Simulation summary

Q: What does PBEsol give for ILi6O5P (space group F-43m, #216) (+3% biaxial strain in the (001) plane)?
A: The volume is 11.8 Å³ per atom.

In experiments on unstrained C2Cr3 (Pnma), the volume is 8.98 Å³/atom (diffraction).
Task: estimate the MACE-MPA-0 (machine-learned potential) result for C2Cr3 (space group Cmcm, #63) (+1.2% uniaxial strain along [010]).
Answer: volume 8.7 Å³ per atom

Task: estimate the HISS result for GaNi3 (space group I4/mmm, #139) (+1.5% uniaxial strain along [110]).
Answer: volume 11.0 Å³ per atom

Task: estimate the PBEsol result for Ag3LaSb2 (space group P-3m1, #164).
Answer: volume 22.7 Å³ per atom

Task: estimate the PBEsol result for PbBeSTe (space group I-4m2).
Answer: volume 23.9 Å³ per atom

Task: estimate the MACE-MPA-0 (machine-learned potential) result for ordered Mo0.5W0.5Co2Ni (space group Cmmm, #65) (+1.2% biaxial strain in the (010) plane).
Answer: volume 11.8 Å³ per atom

Q: What does HISS give for ordered Cu2Al0.5In0.5S3 (space group Cm, #8) (+1% uniaxial strain along [001])?
A: The volume is 19.1 Å³ per atom.

Q: What does SevenNet-0 (machine-learned potential) give for In6AlSb7 (space group R3m) (-1.5% uniaxial strain along [1-100])?
A: The volume is 35.4 Å³ per atom.